{"compound": "pyrite-type PbO2", "space_group": "Pa-3", "method": "r2SCAN meta-GGA", "volume [Å³ per atom]": 13, "experiment": "PbO2 (P42/mnm): volume = 13.88 Å³/atom (diffraction)"}
{"compound": "MnFePt2Ni4", "space_group": "C222", "method": "HSE06 hybrid DFT", "E_f [eV/atom]": -0.4}
{"compound": "HfZr2TiN2", "space_group": "Pm", "method": "HSE06 hybrid DFT", "E_f [eV/atom]": -1.3}
{"compound": "Be2CuAlTe4", "space_group": "I-42m", "system": "at 4.5 GPa", "method": "r2SCAN meta-GGA", "static εr": 9}
{"compound": "MnGa2Sn6", "space_group": "P-62m", "method": "LAK", "remark": "not the ground state; doubtful: it includes the strain energy of another functional's geometry", "E_f [eV/atom]": 0.3}
{"compound": "Y2O2Se", "space_group": "P-3m1", "system": "-3% [11-20] uniaxial strain", "method": "PET-OMAD-S (machine-learned potential)", "strain energy [meV atom⁻¹]": 7.233, "longitudinal stress in uniaxial tension (+) or compression (−) [GPa]": -4.606}
{"compound": "Ag2ZnPbSe4", "space_group": "I-42m", "system": "at 3 GPa", "method": "r2SCAN meta-GGA", "lowest zone-centre optic mode frequency (negative when imaginary) [cm^-1]": 22.32}
{"compound": "Au4Sn", "space_group": "I-42m", "method": "r2SCAN meta-GGA", "D(E) averaged from about 0.4 eV below to about 0.4 eV above EF [states/eV per atom]": 0.248, "ω_max(Γ) of the simulation cell [cm^-1]": 173.8}
{"compound": "Hg3Mg3S5Te", "space_group": "P3m1", "method": "r2SCAN meta-GGA", "volume [Å³ per atom]": 26}
{"compound": "Ca2Zn5O7", "space_group": "R3m", "method": "r2SCAN meta-GGA", "average electron effective mass [m0]": 0.28}
{"compound": "ordered Pd4Te0.5S0.5", "space_group": "P-4", "system": "-0.8% (001) biaxial strain", "method": "HSE06 hybrid DFT", "D(E) averaged from about 0.2 eV below to about 0.2 eV above EF [states/eV per atom]": 0.337, "strain energy [meV atom⁻¹]": 0.933, "⟨σ∥⟩ (tension positive) [GPa]": -1.190}
{"compound": "Ba4SSe3", "space_group": "Cmmm", "method": "B3PW91", "theoretical lowest direct bandgap [eV]": 3.303}
{"compound": "ZnGa2SnN4", "space_group": "I-42m", "method": "GW (G0W0 from HSE06)", "theoretical electronic band gap [eV]": 2.1}
{"compound": "Cs2BaZn2Se4", "space_group": "C2/m", "method": "PET-OMAD-S (machine-learned potential)", "bulk elastic modulus [GPa]": 17}
{"compound": "EuGe2-type BaSi2", "system": "shear strain of +3.6% between the [0001] and [1-100] directions", "method": "r2SCAN meta-GGA", "theoretical electronic band gap [eV]": 0.0, "experiment": "unstrained BaSi2 (Pnma): band gap = 1.24 eV (diffuse reflectance)"}
{"compound": "In5GaAs3PSb2", "space_group": "P1", "method": "r2SCAN meta-GGA", "average bond length from As to its 4 closest atoms [Å]": 2.625}